Calculated properties

| Crystal | Space group | System | Method | Remark | Result | lab value |
|---|---|---|---|---|---|---|
| beta-N4Si3 | - | substitutional S on the N site (SN) (site 2 of 2), 1 out of 16 | LDA | doubtful | M_tot per cell 0.007 Bohr magnetons; maximum local spin moment 0.001 Bohr magnetons | - |
| wurtzite MgO | P6_3mc | neutral O vacancy (VO), 36-atom supercell, Mg-rich conditions | PBE | - | defect formation energy 0.84 eV | - |
| HfTiN2 | Pmmn | (001) surface, 12.5 Å film | rev-vdW-DF2 | - | density of states within about 0.2 eV of the Fermi energy 0.524 states/eV per atom | - |
| w-BN(11-20) slab | P6_3mc | film 3.8 angstroms in thickness | PBE | - | electron affinity 3.91 eV | BN (cubic, F-43m): electron affinity = -0.3 eV |
| GeSi5(010) slab | Imm2 | film thickness: 17.4 Å, termination: H | r2SCAN | - | electron affinity 3.66 eV | - |
| Al2FeMnSn2 | P-4m2 | - | PET-OMat-S (machine-learned potential) | - | volume per atom 17.2 Å³/atom | - |
| WGeSi | I4mm | - | PET-OMAD-S (machine-learned potential) | without LO-TO splitting | highest-frequency Γ mode without LO–TO splitting 355 1/cm | - |
| B1 OZn | - | - | PBEsol+D3(BJ) | - | volume per atom 9.5 Å³/atom | OZn (P63mc): volume = 11.80 Å³/atom (diffraction) |
| CsRbSnI6 | F-43m | - | revTPSS | doubtful | hole effective mass (harmonic mean over directions) 0.909 m₀ | - |
| InGaTe2 | - | neutral Te vacancy (next to 3 Ga) in a sheet, 36-atom cell, from the pure elements | PBEsol | - | defect formation energy 2.73 eV | - |
| Hf5N6Zr | P-6m2 | - | LDA | - | ΔHf -2.16 eV per atom | - |
| HfMoN2(11-20) slab | P-6m2 | film 9.1 angstroms in thickness | PBEsol | - | density of states within about 0.2 eV of the Fermi energy 0.556 states/eV per atom | - |
| orthorhombic perovskite BaO3Ti | - | neutral O interstitial (O_i), +2.4% biaxial (001) strain, 30-atom supercell, elemental reference states | LDA | - | defect formation energy 1.38 eV | - |
| AlHgInTe4 | I-4 | neutral antisite Al on the In sublattice (AlIn), 35-atom simulation cell, with respect to the elemental phases | PBE+D3(BJ) | - | defect formation energy -0.20 eV | - |
| FTl-I | P4/nmm | sheet, thickness of 4 layers | HSE06@PBE | - | IP 6.44 eV | - |
| CO3Pb | - | (010) film, thickness ~8 Å, S replacing the outermost O atoms | PBEsol | - | IP 5.63 eV | - |